At the HSE06+D3(BJ) level, monoclinic SrThBr<sub>6</sub> (C2/m, No. 12) (on the lattice of CaThBr6) shows a calculated bandgap energy of 4.87 eV. At the PBEsol level, tetragonal Y<sub>2</sub>RuZn (P4/mmm, No. 123) shows a ρλ figure of merit for basal-plane transport of 10.15 10⁻¹⁶ Ω m², a ρλ along the c-axis of 11.20 10⁻¹⁶ Ω m², a Voigt-Reuss-Hill Poisson ratio ν<sub>VRH</sub> of 0.307, a longitudinal sound velocity v<sub>l</sub> (polycrystalline) of 4.426 km s⁻¹, a v<sub>t</sub> (polycrystal) of 2.338 km s⁻¹ and a θ<sub>D</sub>^el of 284.4 K. At the PBEsol level, VRu3 (Pmm2) (remark: without LO-TO splitting) shows a top zone-centre optical mode of 233 cm^-1. According to r2SCAN+D3(BJ), tetragonal SrLa<sub>2</sub>Se<sub>2</sub>F<sub>4</sub> (I4/mmm, No. 139) (remark: without LO-TO splitting) has a top zone-centre optical mode of 377 cm^-1. At the PBEsol level, monoclinic Sr<sub>5</sub>BaO<sub>6</sub> (C2/m, No. 12) shows a ΔE<sub>f</sub> of -2.76 eV per atom. According to HSE06, Pt2CuAl (Fm-3m) has a cell volume per atom of 13.8 A^3/atom. According to LDA+U, rhombohedral ZnBi<sub>2</sub>TiO<sub>6</sub> (R3, No. 146) has a calculated direct band gap of 2.655 eV. At the r2SCAN level, monoclinic PbZn<sub>3</sub>Se<sub>2</sub>STe (Cm, No. 8) (on the lattice of CdZn3Se2STe) shows a frequency of the lowest Γ-point optical mode (negative values denote imaginary frequencies) of 22.66 cm^-1. According to MACE-MPA-0 (machine-learned potential), Al2B2PAs3 (Cm) has a frequency of the lowest Γ-point optical mode (negative values denote imaginary frequencies) of 81.64 cm^-1. At the M06-SX level, SiGe (Fmmm) (at 1 GPa) shows a cell volume per atom of 21.9 A^3/atom. According to HSE06, double perovskite Sr2AlTaO6 (Fm-3m) (-2.4% uniaxial strain along [001]) has a calculated direct band gap of 5.174 eV, an E<sub>strained</sub> − E<sub>unstrained</sub> of 5.933 meV atom⁻¹ and a uniaxial stress (tension positive) of -6.994 GPa. According to B3LYP, orthorhombic SrSnSSe (Pmm2, No. 25) has a calculated direct band gap of 1.286 eV. According to PBEsol, hexagonal PtAuAg<sub>2</sub> (P-6m2, No. 187) (remark: doubtful) has a Drude plasma energy ħω_p along the c axis of 6.116 eV. According to HSE06, Zn<sub>2</sub>SiO<sub>4</sub>-III (+1.5% shear strain between [001] and [010]) has a calculated bandgap energy of 4.66 eV. Experimentally, unstrained Zn2SiO4 (willemite, R-3) has a band gap of 5.4 eV. At the SCAN level, tetragonal Be<sub>2</sub>SSe (P-4m2, No. 115) (+2% biaxial strain in the (100) plane, other dimensions held) shows an E<sub>strained</sub> − E<sub>unstrained</sub> of 7.772 meV atom⁻¹ and a mean biaxial stress (tension positive) of 4.143 GPa. At the r2SCAN level, cubic LuAg<sub>2</sub>In (Fm-3m, No. 225) (on the lattice of ScAg2In) shows an electrical resistivity at 300 K of 15.4 μΩ cm. According to PET-MAD-S 1.6 (machine-learned potential), hexagonal ScVB<sub>4</sub> (P6/mmm, No. 191) has a modulus of rigidity (Hill average) of 194.6 GPa, a VRH-averaged elastic modulus E of 428.6 GPa, a C11 of 461.6 GPa, a C12 of 30.81 GPa, a C13 of 64.00 GPa and a C33 of 374.7 GPa. According to r2SCAN+D4, trigonal SiP (P-3m1, No. 164) (+0.5% biaxial strain in the (0001) plane) has a cell volume per atom of 20.8 A^3/atom. Experiment gives unstrained SiP (Cmc21) a volume of 20.64 Å³/atom (293 K, diffraction). According to r2SCAN, SnSi4C5 (I-4m2) has a ΔE<sub>f</sub> of -0.07 eV per atom. According to r2SCAN+rVV10, rhombohedral Ge<sub>2</sub>Bi<sub>2</sub>Te<sub>5</sub> (R3m, No. 160) has a cell volume per atom of 31.7 A^3/atom. At the LDA level, GaBF4 (I-42m) shows a calculated bandgap energy of 4.97 eV. At the PBEsol level, orthorhombic MoNi<sub>5</sub> (Cmmm, No. 65) (at 2 GPa) shows a near-Fermi-level density of states (DOS, window half-width ≈ 0.2 eV) of 0.902 states/eV per atom. At the HSE06 level, monoclinic Pb<sub>6</sub>Se<sub>3</sub>S<sub>2</sub> (C2/m, No. 12) shows a cell volume per atom of 29.5 A^3/atom. At the r2SCAN level, CaRu2GeP (I4mm) shows a near-Fermi-level density of states (DOS, window half-width ≈ 0.2 eV) of 0.482 states/eV per atom, an orientationally averaged unscreened plasma frequency of 3.946 eV, a Drude plasma frequency for light polarized in the basal plane of 3.735 eV, a Drude plasma energy ħω_p along the c axis of 4.338 eV, a product of resistivity and electron mean free path, averaged over directions of 14.85 10⁻¹⁶ Ω m² and a ρλ figure of merit for basal-plane transport of 17.09 10⁻¹⁶ Ω m².